Simulation summary

r²SCAN+U gives Cu3Co9O16 [R3m] a mean atomic volume of 9 Å³ per atom.
DFT-r2SCAN predicts that Cr4LiNiSe8 [F-43m] has a mean atomic volume of 20 Å³ per atom.
DFT-r2SCAN predicts that V3MoMn4 [Pmmm] has a mean atomic volume of 14 Å³ per atom.
DFT-r2SCAN predicts that AgPtSn2 [P-3m1] has a mean atomic volume of 22 Å³ per atom.
r²SCAN+U+rVV10 gives CoCs2I4 [Pnma] a mean atomic volume of 45 Å³ per atom.
r²SCAN+rVV10 gives C14H18Br4GeN2 [Cmce] a mean atomic volume of 11 Å³ per atom.
DFT-r2SCAN gives Ba2O5TlY [Cmc21] a mean atomic volume of 17 Å³ per atom.
r²SCAN+rVV10 gives HgI2O2Sr2 [C2/m] a mean atomic volume of 26 Å³ per atom.
r²SCAN+rVV10 gives P3PaRa2 [C2/m] a mean atomic volume of 31 Å³ per atom.
Measurements on PdSe (P42/mbc) find a volume of 19.50 Å³/atom (153 K, diffraction). DFT-r2SCAN predicts that PdSe [P63/mmc] has a mean atomic volume of 18 Å³ per atom.
DFT-r2SCAN predicts that AuPd4S [C2/c] has a mean atomic volume of 16 Å³ per atom.
DFT-r2SCAN gives Sr2RhPdIn4 [Amm2] a mean atomic volume of 24 Å³ per atom.
r²SCAN+U predicts that Mn2O8Sn3 [C2/m] has a mean atomic volume of 13 Å³ per atom.
r²SCAN+rVV10 gives C2I11Sc6 [P-1] a mean atomic volume of 31 Å³ per atom.
DFT-r2SCAN gives C5Hf4Nb [I4/m] a mean atomic volume of 12 Å³ per atom.
r²SCAN+rVV10 predicts that F3O3Te2 [R-3] has a mean atomic volume of 15 Å³ per atom.
DFT-r2SCAN predicts that AgCa2Pt4Sn3 [P-4m2] has a mean atomic volume of 22 Å³ per atom.
DFT-r2SCAN gives GaNbV2 [P4/mmm] a mean atomic volume of 15 Å³ per atom.
r²SCAN+U gives Ba3Fe2O9Zn [P-3m1] a mean atomic volume of 13 Å³ per atom.
DFT-r2SCAN gives BaO8PdV2 [P-3] a mean atomic volume of 14 Å³ per atom.
r²SCAN+rVV10 gives Br3Ca3N [P21/m] a mean atomic volume of 24 Å³ per atom.
DFT-r2SCAN gives La3Pt8Sn [R3m] a mean atomic volume of 20 Å³ per atom.
DFT-r2SCAN predicts that ordered Ba0.5Ca0.5CuZn [P-3m1] has a mean atomic volume of 23 Å³ per atom.
DFT-r2SCAN predicts that GaLu [Cmcm] has a mean atomic volume of 22 Å³ per atom.